First-principles data

Crystal	Space group	System	Method	Remark	Result	expt.
2H-SiC	-	-	GFN1-xTB (tight binding)	without LO-TO splitting	ω_max(Γ) 712 1/cm	SiC (3-layer polytype, F-43m): highest zone-centre phonon = 795 cm⁻¹ (Raman)
wurtzite LiF	P63mc	-	PBE	-	elastic modulus C33 72.03 GPa; elastic modulus C44 24.30 GPa; Poisson's ratio (Voigt–Reuss–Hill average) 0.316; longitudinal wave velocity of the polycrystalline aggregate 6.255 km/s; polycrystalline transverse sound velocity 3.247 km/s; Debye characteristic temperature from elastic data 497.0 K	LiF (Fm-3m): Poisson's ratio = 0.225, Debye temperature = 730 K (approximate, at or below 40 K); LiF (rock salt, Fm-3m): longitudinal speed of sound = 7.203 km/s (297 K, adiabatic, Hill average from single-crystal constants, resonance), transverse speed of sound = 4.285 km/s (297 K, adiabatic, Hill average from single-crystal constants, resonance)
Ti2NbN3	Cmcm, no. 63	-	PBEsol	-	calculated band gap 0.00 eV	-
K2AgF3	P-3m1, no. 164	-	PBE	-	formation energy per atom -2.28 eV atom⁻¹	-
ordered CdSe0.5Te0.5	R3m, no. 160	-	Stillinger-Weber (force field)	-	mean atomic volume 30.7 Å³/atom	-
Ge2SiN4	Pm, no. 6	-	PBE	-	average electron effective mass 0.35 m_e	-
TiPtSe2Te2	-	2D sheet, +1% uniaxial strain along the shortest lattice vector	r2SCAN	doubtful	E_vac − EF 4.42 eV	-
monoclinic CoGe	C2/m	+4.5% shear strain between [010] and [100]	vdW-DF-cx	-	density of states N(E) averaged over approximately EF ± 0.2 eV 0.589 states/eV per atom	-
SrCo3Ni6As5	P6_3/mmc, no. 194	-	PBE	-	net magnetization 0.00 μB/atom	-
Cs2SbCl6	I4_1/amd, no. 141	ε_biax = -4.5% in the (100) plane	PBEsol	-	lattice constant c 19.70 Å; D_calc 3.806 g/cm^3; average nearest-neighbor distance ⟨dNN⟩ 2.725 Å; minimum distance from Cs to its nearest neighbors 3.467 Å; out-of-plane strain normal to (100) 4.024 %	unstrained Cs2SbCl6 (I41/amd): a = 10.465, c = 21.009 Å (powder neutron diffraction)
ordered PtNiGe0.5Si1.5	Pm, no. 6	+1.6% equibiaxial strain in (001), other strain components zero	r2SCAN	-	density of states N(E) averaged over approximately EF ± 0.2 eV 0.226 states/eV per atom	-
ZrN	Fm-3m, no. 225	lattice fixed to that of TiN	MACE-MPA-0 (machine-learned potential)	-	compression modulus 677 GPa	unstrained ZrN (cubic rocksalt, Fm-3m): bulk modulus = 249 GPa